First-principles data

orthorhombic VRuCoSi$_3$ [Pmm2] by HSE03 => calculated band gap E$_g$ 0.00 eV
tetragonal MgCu$_2$I$_4$ [I$\bar{4}$2m] by HSE06 hybrid DFT => atomic volume 33.6 Å³ per atom
orthorhombic PuGa [Cmmm] by DFT-LDA => magnetic moment per atom 2.47 Bohr magnetons per atom
In3GaSe3S [Cm] by HSE06+D3 => calculated band gap E$_g$ 1.47 eV
monoclinic Rb$_4$ZnCdGeSn [Cm], ordered Cm structure with 67% unlike-atom pairs by B1WC (remark: doubtful: it includes the strain energy of another functional's geometry) => relative energy vs. the Cm ordering with 100% heteroatomic pairs 0.922 meV atom⁻¹
BaCuZn2 [R3m] by MACE-MPA-0 (machine-learned potential) => atomic volume 24.3 Å³ per atom
monoclinic C$_2$H$_6$N$_4$Se$_2$ [P2$_1$/c], under 4.5 GPa by r²SCAN+D3(BJ) (remark: without LO-TO splitting) => top zone-centre optical mode 3383 1/cm
monoclinic HfNb$_2$TiO$_8$ [P2/m] by r2SCAN meta-GGA => 589 nm reflectivity 6.993 %, n(589 nm) 1.717, k (589 nm) 0.045, n(193 nm) 1.870, k (193 nm) 1.009
monoclinic SrMgO$_4$ [C2] by DFT (PBEsol) (remark: without LO-TO splitting) => top zone-centre optical mode 867 1/cm
Cr7S8 [C2/m] by DFT (PBEsol) (remark: not the ground state) => theoretical density 4.857 g cm⁻³, average nearest-neighbor distance 2.325 Å, lattice parameter along the a axis 10.78 Å, b lattice parameter 6.749 Å, cell length c 7.890 Å, lattice angle β of the conventional cell 132.4 deg [expt.: Cr7S8 (phase not stated): density = 4.303 g/cm³ (x-ray)]
tetragonal ZrCu$_8$ [I4/mmm] by EAM (force field) => atomic volume 12.4 Å³ per atom
orthorhombic Fe$_2$CoNi$_4$ [Imm2] by PET-OMat-S (machine-learned potential) (remark: without LO-TO splitting) => top zone-centre optical mode 273 1/cm
Sr3ZnO4 [Amm2] by DFT (PBEsol) (remark: without LO-TO splitting) => top zone-centre optical mode 497 1/cm
monoclinic C$_{11}$H$_7$N [P2$_1$], (001)-plane biaxial strain: +2.25% by r²SCAN+D3(BJ) => atomic volume 10.2 Å³ per atom [expt.: unstrained C11H7N (P21): volume = 10.20 Å³/atom (100 K, diffraction)]
cubic CdMoSr2O6 [Fm-3m] by LDA+U (remark: doubtful) => orientationally averaged effective hole mass (harmonic average) 0.623 mₑ
CaFeNiSi2 [C2] by DFT (PBEsol) => atomic volume 14.8 Å³ per atom
tetragonal MoPd$_7$ [I4/mmm] by DFT (PBEsol) => atomic volume 14.6 Å³ per atom
rhombohedral Na$_2$LiAg$_3$C$_6$ [R32] by DFT (PBEsol) => ΔH$_f$ 0.50 eV per atom
hexagonal W$_2$AlC [P6$_3$/mmc] by optB86b-vdW => ΔH$_f$ -0.01 eV per atom
rhombohedral ScZn$_3$AlO$_6$ [R3m], (11$\bar{2}$0)-plane biaxial strain: -1.5% by SCAN+rVV10 => calculated band gap E$_g$ 2.50 eV
tetragonal Sn$_4$PbSe$_5$ [I4/m], uniaxial strain ε = -1.2% along [100] by DFT (PBEsol) => strain energy E$_s$ 1.189 meV atom⁻¹, σ$_{uniaxial}$ (tensile > 0) -1.161 GPa
Co5Al7 [Amm2] by MEAM (force field) => atomic volume 13.0 Å³ per atom
rhombohedral C$_3$H$_{12}$GaN [R3m], under 8 GPa by r²SCAN+D4 (remark: doubtful) => electron effective mass 1.54 mₑ
rhombohedral KBiSSe [R3m], ordered R3m structure with 50% unlike-atom pairs by r2SCAN meta-GGA => ΔH$_f$ -0.92 eV per atom
trigonal Cr$_4$Co$_2$CAs [P$\bar{3}$m1], fixed Cr$_4$Zn$_2$CAs cell by r2SCAN meta-GGA => N(E) within ~0.2 eV of E$_F$ 0.961 states/eV per atom, spin polarisation of the electronic states near the Fermi level 31.79 %, maximum local spin moment 3.042 μB
tetragonal InPd$_6$Te [P4/mmm] by PET-OMat-S (machine-learned potential) => elastic stiffness c44 42.73 GPa, Poisson's ratio (Voigt–Reuss–Hill average) 0.387, polycrystalline longitudinal elastic wave velocity v$_l$ 4.084 km/s, transverse acoustic velocity v$_T$ in polycrystalline form 1.754 km/s, Debye temperature from elastic constants 230.8 K
Pb2CdBr6 [P-31m], -1.5% uniaxial strain along [11-20] by DSH => calculated min. direct gap 4.391 eV
BaPbSe3 [I4/mcm] by r2SCAN meta-GGA => N(E) within ~0.2 eV of E$_F$ 0.080 states/eV per atom
trigonal TaNbN$_2$ [P$\bar{3}$m1], (11$\bar{2}$0)-plane biaxial strain: +0.75% by optB88-vdW => atomic volume 11.1 Å³ per atom
cubic Li$_2$PtH$_6$ [Fm$\bar{3}$m], uniaxial strain ε = +2% along [110] by r2SCAN meta-GGA => atomic volume 8.3 Å³ per atom
In5Zn [Pmma] by DFT (PBEsol) => atomic volume 24.0 Å³ per atom
cubic Ir$_3$Ge [Fm$\bar{3}$m] by DFT (PBEsol) => N(E) within ~0.2 eV of E$_F$ 1.523 states/eV per atom, ⟨v$_F$⟩ 2.345 10⁵ m/s